Computed values

ζ′-SnAu5, (0001) biaxial strain, ε = -1.5%
functional: DFT-r2SCAN
remark: doubtful: the k-mesh, or the interpolation on it, may be too coarse
lattice constant a: 5.041 Å
lattice constant c: 14.90 Å
density: 16.77 g/cm³
mean distance to the nearest neighbour: 2.899 Å
shortest distance from Sn to its first shell of neighbours: 2.911 Å
longest distance from Sn to its first shell of neighbours: 3.002 Å
measured: unstrained SnAu5 (ζ', hcp, R32): density = 17.08 g/cm³; unstrained SnAu5 (R32): a = 5.092, c = 14.333 Å (diffraction)

2H-MoTe2 (P63/mmc), +1.5% uniaxial strain along [11-20], other dimensions held
functional: DFT-HSE06
theoretical band gap: 1.15 eV
measured: unstrained MoTe2 (2H, P63/mmc): band gap = 0.88 eV (300 K, infrared measurement at ambient conditions)